{"formula": "m-hafnium oxide", "expt.": "a = 5.116, b = 5.172, c = 5.295 Å (on the paper's own axes)", "xc": "AM05", "lattice parameter along the a axis [Å]": 5.099, "lattice constant b [Å]": 5.178, "lattice parameter c [Å]": 5.271, "β angle [deg]": 99.76}